Calculated properties

According to r2SCAN, full-Heusler TaFe<sub>2</sub>Al (at 8 GPa) has a lattice constant a of 5.806 Å, a mass density of 10.85 g/cm³, an average nearest-neighbour interatomic distance of 2.514 Å, a minimum first-shell coordination distance d<sub>min</sub> of Fe of 2.514 Å, a longest Fe–X distance (X = first-shell neighbor) of 2.514 Å and a ΔV/V<sub>0</sub> of -3.075 %. According to HSE06, InGa2PAs2 [I-4m2] has a lattice constant a of 4.054 Å, a length of lattice vector c of 17.36 Å, a mass density of 5.065 g/cm³, an average nearest-neighbour interatomic distance of 2.462 Å and a mean bond length at the In site for 4-fold coordination of 2.601 Å. According to r2SCAN, monoclinic CdZn<sub>2</sub>SSe<sub>2</sub> [Cm, #8] has a lattice constant a of 13.44 Å, a cell length b of 4.020 Å, a length of lattice vector c of 5.744 Å, a mass density of 5.115 g/cm³, an average nearest-neighbour interatomic distance of 2.416 Å and a lattice angle β of the conventional cell of 115.0 deg. At the r2SCAN level, TaCrC [P3m1] (-0.75% biaxial strain in the (11-20) plane) shows a lattice constant a of 2.987 Å, a length of lattice vector c of 4.500 Å, a mass density of 11.63 g/cm³, an average nearest-neighbour interatomic distance of 2.031 Å, a minimum first-shell coordination distance d<sub>min</sub> of Cr of 1.970 Å and a longest Cr–X distance (X = first-shell neighbor) of 1.985 Å. As measured, NaYF4 (β, fluorite structure, Fm-3m) has a density of 3.87 g/cm³ (298 K). According to r2SCAN, tetragonal NaYF<sub>4</sub> [P4/mmm, #123] has a lattice constant a of 3.786 Å, a length of lattice vector c of 5.432 Å, a mass density of 4.008 g/cm³ and an average nearest-neighbour interatomic distance of 2.296 Å. According to PBEsol, CaRh2O6 [P-31m] has a lattice constant a of 5.160 Å, a length of lattice vector c of 4.822 Å, a mass density of 5.106 g/cm³ and an average nearest-neighbour interatomic distance of 1.981 Å. Experimentally, YAs (Fm-3m) has a = 5.786 Å (NaCl type) and a density of 5.59 g/cm³ (cubic). According to r2SCAN, B1 YAs has a lattice constant a of 5.824 Å, a mass density of 5.508 g/cm³, an average nearest-neighbour interatomic distance of 2.912 Å and a mean bond length at the Y site for 6-fold coordination of 2.912 Å. At the r2SCAN level, BaCaCu2Si2 [P-3m1] shows a lattice constant a of 4.099 Å, a length of lattice vector c of 9.264 Å, a mass density of 4.442 g/cm³ and an average nearest-neighbour interatomic distance of 2.677 Å. At the r2SCAN level, cubic RhCoP [F-43m, #216] shows a lattice constant a of 5.327 Å, a mass density of 8.472 g/cm³ and an average nearest-neighbour interatomic distance of 2.307 Å. At the r2SCAN level, rhombohedral CsRb<sub>2</sub>BiF<sub>6</sub> [R3, #146] ((0001) biaxial strain, ε = -1%) shows a lattice constant a of 6.878 Å, a length of lattice vector c of 17.05 Å, a mass density of 4.469 g/cm³, an average nearest-neighbour interatomic distance of 2.425 Å, a minimum first-shell coordination distance d<sub>min</sub> of F of 2.207 Å and a longest F–X distance (X = first-shell neighbor) of 2.329 Å. In the lab, CrB2 (P6/mmm) shows a = 2.973, c = 3.071 Å and a density of 5.16 g/cm³ (AlB2 type, X-ray density). According to r2SCAN, AlB2-type CrB<sub>2</sub> has a lattice constant a of 2.981 Å, a length of lattice vector c of 3.056 Å, a mass density of 5.198 g/cm³, an average nearest-neighbour interatomic distance of 1.915 Å, a minimum first-shell coordination distance d<sub>min</sub> of Cr of 2.302 Å and a longest Cr–X distance (X = first-shell neighbor) of 2.302 Å. According to r2SCAN, tetragonal Sc<sub>3</sub>PdAg<sub>2</sub> [P4/mmm, #123] has a lattice constant a of 3.365 Å, a length of lattice vector c of 10.18 Å, a mass density of 6.586 g/cm³ and an average nearest-neighbour interatomic distance of 2.909 Å. In the lab, SnS (Pnma) shows a = 11.188, b = 3.977, c = 4.318 Å (295 K, powder XRD, on the paper's own axes). In the lab, unstrained SnS (orthorhombic, Pnma) shows a density of 5.22 g/cm³ (298 K). According to r2SCAN, alpha-SnS ((001) biaxial strain, ε = -2.25%) has a lattice constant a of 11.09 Å, a cell length b of 3.866 Å, a length of lattice vector c of 4.705 Å, a mass density of 4.965 g/cm³, an average nearest-neighbour interatomic distance of 2.619 Å and a minimum first-shell coordination distance d<sub>min</sub> of Sn of 2.619 Å. According to r2SCAN, tetragonal HgZnSn<sub>2</sub>Sb<sub>4</sub> [I-4, #82] (at 4.5 GPa) has a lattice constant a of 6.257 Å, a length of lattice vector c of 12.51 Å, a mass density of 6.720 g/cm³, an average nearest-neighbour interatomic distance of 2.643 Å and a ⟨d⟩ from the Hg site to its 4 NNs of 2.727 Å. As measured, WO2 (monoclinic, P21/c) at ambient pressure has a density of 10.82 g/cm³ (X-ray density). According to r2SCAN, cubic WO<sub>2</sub> [Fm-3m, #225] (at 10 GPa) has a lattice constant a of 4.871 Å, a mass density of 12.40 g/cm³, an average nearest-neighbour interatomic distance of 2.109 Å, a minimum first-shell coordination distance d<sub>min</sub> of O of 2.109 Å, a longest O–X distance (X = first-shell neighbor) of 2.109 Å and a ΔV/V<sub>0</sub> of -2.844 %. At the HSE06 level, monoclinic RbLiCd<sub>3</sub>O<sub>4</sub> [Cm, #8] (under uniaxial strain of -0.5% in the [010] direction) shows a lattice constant a of 12.03 Å, a cell length b of 3.663 Å, a length of lattice vector c of 8.727 Å, a mass density of 5.846 g/cm³, an average nearest-neighbour interatomic distance of 2.179 Å and a minimum first-shell coordination distance d<sub>min</sub> of Li of 1.975 Å. According to r2SCAN, inverse Heusler Ti<sub>2</sub>CoGa (remark: doubtful) has a lattice constant a of 6.092 Å, a mass density of 6.593 g/cm³ and an average nearest-neighbour interatomic distance of 2.638 Å. At the r2SCAN level, cubic TaRuAs [F-43m, #216] ((111) biaxial strain, ε = +1.5%) shows a lattice constant a of 5.973 Å, a mass density of 11.13 g/cm³, an average nearest-neighbour interatomic distance of 2.557 Å, a minimum first-shell coordination distance d<sub>min</sub> of Ta of 2.553 Å, a longest Ta–X distance (X = first-shell neighbor) of 2.597 Å and an ε<sub>zz</sub> (z normal to the (111) plane) of -1.353 %. According to r²SCAN+D3(BJ), monoclinic BiAsTe [C2/m, #12] (at 1 GPa) has a lattice constant a of 5.988 Å, a cell length b of 5.893 Å, a length of lattice vector c of 10.42 Å, a mass density of 7.436 g/cm³ and an average nearest-neighbour interatomic distance of 2.730 Å. At the r2SCAN level, Sn2Si3 [R-3m] shows a lattice constant a of 4.174 Å, a length of lattice vector c of 51.17 Å, a mass density of 4.152 g/cm³ and an average nearest-neighbour interatomic distance of 2.485 Å. According to r2SCAN, rhombohedral ZnGePAs [R3m, #160] (at 4 GPa) has a lattice constant a of 3.866 Å, a length of lattice vector c of 18.85 Å, a mass density of 4.979 g/cm³, an average nearest-neighbour interatomic distance of 2.311 Å, a minimum first-shell coordination distance d<sub>min</sub> of As of 2.467 Å and a longest As–X distance (X = first-shell neighbor) of 2.500 Å. At the r2SCAN level, monoclinic Ba<sub>2</sub>LaZrO<sub>6</sub> [C2/m, #12] shows a lattice constant a of 10.68 Å, a cell length b of 6.165 Å, a length of lattice vector c of 6.242 Å, a mass density of 5.923 g/cm³, an average nearest-neighbour interatomic distance of 2.244 Å and a lattice angle β of the conventional cell of 124.9 deg. At the r2SCAN level, SrCaPt2Ga [Imm2] shows a lattice constant a of 4.244 Å, a cell length b of 5.713 Å, a length of lattice vector c of 9.250 Å, a mass density of 8.701 g/cm³, an average nearest-neighbour interatomic distance of 2.786 Å and a minimum first-shell coordination distance d<sub>min</sub> of Ca of 3.098 Å. At the r2SCAN level, Pd3Se2 [R32] (at 7.5 GPa) shows a lattice constant a of 6.336 Å, a length of lattice vector c of 7.645 Å, a mass density of 8.943 g/cm³, an average nearest-neighbour interatomic distance of 2.486 Å, a minimum first-shell coordination distance d<sub>min</sub> of Pd of 2.486 Å and a longest Pd–X distance (X = first-shell neighbor) of 2.731 Å. According to HSE06, orthorhombic ordered CdSe<sub>0.6</sub>Te<sub>0.4</sub> [Imm2, #44] ((010) biaxial strain, ε = +0.8%) has a lattice constant a of 4.500 Å, a cell length b of 22.16 Å, a length of lattice vector c of 6.353 Å, a mass density of 5.526 g/cm³, an average nearest-neighbour interatomic distance of 2.703 Å and a minimum first-shell coordination distance d<sub>min</sub> of Cd of 2.670 Å. Experimentally, unstrained N2 (β, hexagonal close-packed, P63/mmc) has a = 4.042, c = 6.601 Å. Experimentally, unstrained N2 (β, hexagonal, P63/mmc) has a density of 0.995 g/cm³ (X-ray). According to HSE06+D3, hexagonal N [P6<sub>3</sub>/mmc, #194] (under uniaxial strain of +1.5% in the [11-20] direction) has a lattice constant a of 3.670 Å, a mass density of 1.067 g/cm³, an average nearest-neighbour interatomic distance of 1.102 Å, a minimum first-shell coordination distance d<sub>min</sub> of N of 1.102 Å, a longest N–X distance (X = first-shell neighbor) of 1.102 Å and an average transverse strain of -0.414 %. According to HSE06, YScGe2O7 [C2] (-2.4% biaxial strain in the (001) plane) has a lattice constant a of 6.631 Å, a cell length b of 8.648 Å, a length of lattice vector c of 5.005 Å, a mass density of 4.610 g/cm³, an average nearest-neighbour interatomic distance of 1.812 Å and a minimum first-shell coordination distance d<sub>min</sub> of O of 1.739 Å. According to r2SCAN, rhombohedral ZnMoF<sub>6</sub> [R-3, #148] (remark: doubtful: two programs disagree under PBEsol) has a lattice constant a of 5.083 Å. According to r2SCAN, InBN2 [P-4m2] (-1.5% uniaxial strain along [001]) has a lattice constant a of 2.949 Å, a length of lattice vector c of 4.590 Å, a mass density of 6.392 g/cm³, an average nearest-neighbour interatomic distance of 1.782 Å, a minimum first-shell coordination distance d<sub>min</sub> of B of 1.675 Å and a longest B–X distance (X = first-shell neighbor) of 1.675 Å. At the HSE06 level, Sc3AlN4 [I4/mmm] (-1% biaxial strain in the (001) plane) shows a lattice constant a of 4.384 Å, a length of lattice vector c of 8.780 Å, a mass density of 4.288 g/cm³, an average nearest-neighbour interatomic distance of 2.159 Å, a minimum first-shell coordination distance d<sub>min</sub> of Sc of 2.192 Å and a longest Sc–X distance (X = first-shell neighbor) of 2.288 Å. In the lab, Hf2InC (P63/mmc) shows a density of 11.57 g/cm³ (theoretical density from lattice parameters). At the r2SCAN level, Hf2InC [R3m] shows a lattice constant a of 3.306 Å, a length of lattice vector c of 22.33 Å, a mass density of 11.40 g/cm³ and an average nearest-neighbour interatomic distance of 2.481 Å. At the r2SCAN level, cubic Nb<sub>3</sub>CrC<sub>4</sub> [Pm-3m, #221] shows a lattice constant a of 4.430 Å, a mass density of 7.237 g/cm³ and an average nearest-neighbour interatomic distance of 2.215 Å.